Simulation summary

With GGA-PBEsol, we obtain for InAlPSb (Pmm2) (remark: without LO-TO splitting) an ω<sub>max</sub>(Γ) of 366 cm^-1.
Calculations on a 2D form of AgBP<sub>2</sub>S<sub>6</sub> (-1.5% biaxial strain in its plane) with MACE-MPA-0 (machine-learned potential) (remark: without LO-TO splitting) yield an ω<sub>max</sub>(Γ) of 632 cm^-1.
Calculations on Ru<sub>2</sub>IrCo (P3m1) with MACE-MPA-0 (machine-learned potential) (remark: without LO-TO splitting) yield an ω<sub>max</sub>(Γ) of 238 cm^-1.
Calculations on beta-Si3N4 (P63/m) (+2.25% uniaxial strain along [0001]) with PET-OMAD-S+D3(BJ) (machine-learned potential) (remark: without LO-TO splitting) yield an ω<sub>max</sub>(Γ) of 1019 cm^-1. Measurements on unstrained Si3N4 (P63/m) find a highest zone-centre phonon of 1047 cm⁻¹ (Raman).
Calculations on TaRuCu<sub>2</sub> (P4/mmm) with GGA-PBE (remark: without LO-TO splitting) yield an ω<sub>max</sub>(Γ) of 227 cm^-1.
Calculations on AgTe (F-43m) with PET-MAD-S 1.6 (machine-learned potential) (remark: without LO-TO splitting) yield an ω<sub>max</sub>(Γ) of 145 cm^-1.
Calculations on Si5C4Ge (R3m) with PET-MAD-S 1.6 (machine-learned potential) (remark: without LO-TO splitting) yield an ω<sub>max</sub>(Γ) of 884 cm^-1.
With GGA-PBEsol, we obtain for mercury sulfide (HgS) (P6<sub>3</sub>mc) (remark: without LO-TO splitting) an ω<sub>max</sub>(Γ) of 284 cm^-1. In experiments on HgS (P3121), the highest zone-centre phonon is 342 cm⁻¹ (Raman and infrared spectroscopy).
Calculations on monoclinic sodium carbonate with GGA-PBE (remark: without LO-TO splitting) yield an ω<sub>max</sub>(Γ) of 1405 cm^-1. In experiments on Na2CO3 (C2/m), the highest zone-centre phonon is 1425 cm⁻¹ (film, 80 K, infrared absorption).
With GGA-PBE, we obtain for NbFeSb (F-43m) (remark: without LO-TO splitting) an ω<sub>max</sub>(Γ) of 262 cm^-1.
Calculations on ordered Ge<sub>1.5</sub>Sn<sub>1.5</sub>N<sub>4</sub> (Pm) with PET-OMat-S (machine-learned potential) (remark: without LO-TO splitting) yield an ω<sub>max</sub>(Γ) of 828 cm^-1.
With CHGNet 0.3.0 (machine-learned potential), we obtain for InCu<sub>3</sub>O<sub>2</sub> (R-3m) (+3.6% biaxial strain in the (0001) plane, other dimensions held) (remark: without LO-TO splitting) an ω<sub>max</sub>(Γ) of 497 cm^-1.
With MACE-MPA-0 (machine-learned potential), we obtain for CuZn<sub>2</sub>O<sub>3</sub> (P3m1) (remark: without LO-TO splitting) an ω<sub>max</sub>(Γ) of 461 cm^-1.
With LDA, we obtain for indium arsenide (InAs) (-0.75% uniaxial strain along [111]) (remark: without LO-TO splitting) an ω<sub>max</sub>(Γ) of 217 cm^-1. Experiment gives unstrained InAs (F-43m) a highest zone-centre phonon of 221.8 cm⁻¹ (polycrystal, 295 K, micro-Raman).
Calculations on Sc<sub>3</sub>Al<sub>2</sub>InN<sub>6</sub> (P31m) (on the lattice of Ga3Al2InN6) with GGA-PBEsol (remark: without LO-TO splitting) yield an ω<sub>max</sub>(Γ) of 764 cm^-1.
With PET-OMAD-S (machine-learned potential), we obtain for a 2D form of gallium antimonide (GaSb) (remark: without LO-TO splitting) an ω<sub>max</sub>(Γ) of 251 cm^-1.
Calculations on CaGaSnH (P3m1) with r²SCAN (remark: without LO-TO splitting) yield an ω<sub>max</sub>(Γ) of 1337 cm^-1.
With r²SCAN, we obtain for Sc3AlN4 (Cmmm) (+1% uniaxial strain along [001]) (remark: without LO-TO splitting) an ω<sub>max</sub>(Γ) of 705 cm^-1.
With GGA-PBE, we obtain for ordered BaSe<sub>0.5</sub>S<sub>0.5</sub> (P4/mmm) (remark: without LO-TO splitting) an ω<sub>max</sub>(Γ) of 140 cm^-1.
Calculations on ordered Hg<sub>0.25</sub>Zn<sub>0.75</sub>S (P-4m2) with PBE+D3(BJ) (remark: without LO-TO splitting) yield an ω<sub>max</sub>(Γ) of 325 cm^-1.
Calculations on ordered Ge<sub>0.75</sub>Si<sub>0.25</sub> (P6<sub>3</sub>mc) (+3% shear strain between [0001] and [1-100]) with PET-MAD-S 1.6 (machine-learned potential) (remark: without LO-TO splitting) yield an ω<sub>max</sub>(Γ) of 394 cm^-1.
Calculations on CsKS (F-43m) with PET-OMAD-S+D3(BJ) (machine-learned potential) (remark: without LO-TO splitting) yield an ω<sub>max</sub>(Γ) of 159 cm^-1.
Calculations on TiSnS<sub>4</sub> (P-3m1) (-2.4% biaxial strain in the (0001) plane) with PBE+D3(BJ) (remark: without LO-TO splitting) yield an ω<sub>max</sub>(Γ) of 390 cm^-1.
Calculations on a 2D form of boron nitride (BN) (+3% biaxial strain in its plane) with rev-vdW-DF2 (remark: without LO-TO splitting) yield an ω<sub>max</sub>(Γ) of 1185 cm^-1.
With GGA-PBEsol, we obtain for ordered Mg<sub>0.5</sub>Zn<sub>0.5</sub>O (R-3m) (+2% uniaxial strain along [1-100]) (remark: without LO-TO splitting) an ω<sub>max</sub>(Γ) of 530 cm^-1.
With PET-OMAD-S (machine-learned potential), we obtain for ordered Ge<sub>0.9</sub>Sn<sub>0.1</sub> (R3m) (remark: without LO-TO splitting) an ω<sub>max</sub>(Γ) of 277 cm^-1.
With SevenNet-0 (machine-learned potential), we obtain for Hg<sub>3</sub>GaN (Pm-3m) (remark: without LO-TO splitting) an ω<sub>max</sub>(Γ) of 140 cm^-1.
With SevenNet-0 (machine-learned potential), we obtain for NaLaZr<sub>2</sub>O<sub>6</sub> (Imm2) (remark: without LO-TO splitting) an ω<sub>max</sub>(Γ) of 748 cm^-1.
With RPBE, we obtain for B1 indium nitride (+2.4% biaxial strain in the (001) plane) (remark: without LO-TO splitting) an ω<sub>max</sub>(Γ) of 314 cm^-1. Experimentally, InN (F-43m) has a highest zone-centre phonon of 457 cm⁻¹ (film, Raman scattering).
Calculations on PtPdGeSi (Pm) with PET-OMat-S (machine-learned potential) (remark: without LO-TO splitting) yield an ω<sub>max</sub>(Γ) of 369 cm^-1.
With GGA-PBEsol, we obtain for GaAlAsSb (R3m) (+1% biaxial strain in the (10-10) plane) (remark: without LO-TO splitting) an ω<sub>max</sub>(Γ) of 321 cm^-1.
Calculations on HfTi<sub>2</sub>N<sub>3</sub> (I4/mmm) with PET-MAD-S 1.6 (machine-learned potential) (remark: without LO-TO splitting) yield an ω<sub>max</sub>(Γ) of 577 cm^-1.